At the r2SCAN level, Al2Fe3Si (space group P-3m1) shows a volume per atom of 11.0 A^3/atom. According to r2SCAN, Bi2CaZn2 (space group P-3m1) has a volume per atom of 27.4 A^3/atom. According to r2SCAN, Cd2MgTe4Zn (space group R3m) (ordered R3m structure with 10% unlike-atom pairs) has a volume per atom of 33.2 A^3/atom. According to HSE06+D3, Br2Cl4HOs (space group C2/m) (ε_biax = -3% in the (100) plane) has a volume per atom of 25.8 A^3/atom. At the r2SCAN level, Pt2Pd3Si4 (space group P3m1) (at 2.5 GPa) shows a volume per atom of 15.8 A^3/atom. According to PBEsol, AlAs2In (space group P3m1) has a volume per atom of 25.4 A^3/atom. At the r2SCAN level, Al7As3N3Sb (space group Imm2) shows a volume per atom of 17.1 A^3/atom. According to PET-OMat-S (machine-learned potential), AgCu3Hf2S4Se2 (space group P1) has a volume per atom of 22.1 A^3/atom. At the PET-OMat-S+D3(BJ) (machine-learned potential) level, rhombohedral Bi2Se3 (space group R-3m) (-1% uniaxial strain along [11-20]) shows a volume per atom of 28.3 A^3/atom. When unstrained Bi2Se3 (R-3m) is measured, the volume is 28.38 Å³/atom (diffraction). At the PBEsol level, Cu2GaInS4 (space group I-42m) (P = 3 GPa) shows a volume per atom of 18.8 A^3/atom. At the PET-OMat-S (machine-learned potential) level, N5Ta2W3 (space group Amm2) (P = 5 GPa) shows a volume per atom of 10.5 A^3/atom. At the PBEsol level, LiNOSi (space group Pmmn) shows a volume per atom of 7.6 A^3/atom. According to r2SCAN, MgLaPd (space group C2/m) (at 2 GPa) has a volume per atom of 24.2 A^3/atom. At the r2SCAN level, IrRu8 (space group I4/mmm) shows a volume per atom of 13.7 A^3/atom. At the MACE-MPA-0 (machine-learned potential) level, ilmenite-type CuVO3 (space group R-3) (+4.5% uniaxial strain along [0001]) shows a volume per atom of 10.8 A^3/atom. At the r2SCAN level, beta-Si2U (ε_biax = +2% in the (10-10) plane) shows a volume per atom of 18.8 A^3/atom. In experiments on unstrained Si2U (P6/mmm), the volume is 20.08 Å³/atom (diffraction). At the MACE-MPA-0 (machine-learned potential) level, MoNiTi2 (space group P4/mmm) shows a volume per atom of 14.8 A^3/atom. According to SevenNet-l3i5 (machine-learned potential), Ca6O2SiSn (space group P4/mmm) has a volume per atom of 21.9 A^3/atom. According to LDA, FePt3 (space group I4/mmm) has a volume per atom of 14.0 A^3/atom. When FePt3 (Pm-3m) is measured, the volume is 14.42 Å³/atom (diffraction). According to vdW-DF2, PbSeTeZn (space group P2/m) has a volume per atom of 30.7 A^3/atom. At the PBEsol level, hexagonal BMg3N3 shows a volume per atom of 12.4 A^3/atom. Experiment gives it a volume of 12.46 Å³/atom (diffraction). At the r2SCAN level, Ba2LuTaO6 (space group P4/mmm) shows a volume per atom of 14.9 A^3/atom. At the r2SCAN level, AuIn4Pd5 (space group P4/mmm) (ε_biax = +2% in the (100) plane) shows a volume per atom of 17.4 A^3/atom. According to EAM (force field), MoW2Al6 (space group C222) (at 6 GPa) has a volume per atom of 15.7 A^3/atom. At the PBEsol level, Ge2IrNi3 (space group P3m1) shows a volume per atom of 12.3 A^3/atom. According to PBEsol, La3N5O2Ta2 (space group I4/mmm) has a volume per atom of 14.0 A^3/atom. According to r2SCAN, CrWZr10 (space group P-1) has a volume per atom of 21.5 A^3/atom. At the PBEsol level, Co2FeRuY4 (space group Pm) shows a volume per atom of 20.2 A^3/atom. At the HSE06 level, Ni4Sc3Zn2 (space group C2/m) shows a volume per atom of 14.9 A^3/atom. At the HSEsol level, hexagonal CW (space group P-6m2) (ε_biax = +1.5% in the (11-20) plane) shows a volume per atom of 10.4 A^3/atom. Experimentally, unstrained CW (P-6m2) has a volume of 10.38 Å³/atom (300 K, diffraction). At the PBEsol level, SnTe3 (space group P4/mmm) shows a volume per atom of 31.2 A^3/atom. According to PET-OMat-S (machine-learned potential), NbNi12Sb2Zr (space group I4/mmm) has a volume per atom of 12.8 A^3/atom.